DFT results

DFT-PBEsol predicts that orthorhombic ordered In0.5Ga0.5Se (I222) (+1.5% equibiaxial strain in (001)) has a V/N of 24.9 Å³ per atom.
r²SCAN+D3(BJ) gives tetragonal PbSb (P4/mmm) a V/N of 30.7 Å³ per atom.
DFT-PBE predicts that EuAl2Si2 (P-3m1) has a V/N of 21.3 Å³ per atom. As measured, EuAl2Si2 (P-3m1) has a volume of 21.98 Å³/atom (293 K, diffraction).
DFT (LDA) gives tetragonal MoP (I41md) a V/N of 14.0 Å³ per atom. Experiment gives MoP (P-6m2) a volume of 14.35 Å³/atom (diffraction).
DFT-PBEsol predicts that InGa2AlSe6 (R3) has a V/N of 22.0 Å³ per atom.
DFT (LDA) gives TiSnS4 (P-3m1) (+0.8% biaxial strain in the (0001) plane) a V/N of 19.9 Å³ per atom.
DFT-PBE gives hexagonal Hg (P6/mmm) (+0.8% strain applied along the [0001] axis) a V/N of 29.7 Å³ per atom. Experimentally, unstrained Hg (P21/c) has a volume of 45.13 Å³/atom (diffraction).
PBE+D3(BJ) gives 3R-MoS2 (+0.75% equibiaxial strain in (0001)) a V/N of 17.4 Å³ per atom. When unstrained MoS2 (R3m) is measured, the volume is 17.68 Å³/atom (diffraction).
MEAM (force field) gives trigonal CoMnNi (P3m1) a V/N of 11.4 Å³ per atom.
DFT-PBE gives monoclinic Ge2MgN4Pb (Cm) (under an applied pressure of 2 GPa) a V/N of 14.1 Å³ per atom.
DFT-PBEsol gives YPt5 (P6/mmm) a V/N of 17.7 Å³ per atom.
DFT-PBEsol predicts that trigonal ordered CuIn0.25Ga0.75O2 (P-3m1) (-1% equibiaxial strain in (10-10)) has a V/N of 11.5 Å³ per atom.
DFT-PBEsol predicts that monoclinic FeNa4O3 (Cc) (spin-polarized, FM) has a V/N of 14.8 Å³ per atom. In the lab, FeNa4O3 (Cc) shows a volume of 14.99 Å³/atom (diffraction).
DFT-r2SCAN gives orthorhombic ordered Mg0.5Cd0.5Se0.25Te0.75 (Fmm2) a V/N of 32.6 Å³ per atom.
DFT-PBE gives h-NSc a V/N of 13.6 Å³ per atom. When NSc (Fm-3m) is measured, the volume is 10.94 Å³/atom (diffraction).
rev-vdW-DF2 predicts that trigonal GaGe2SbTe5 (P3m1) (+0.5% equibiaxial strain in (0001)) has a V/N of 28.4 Å³ per atom.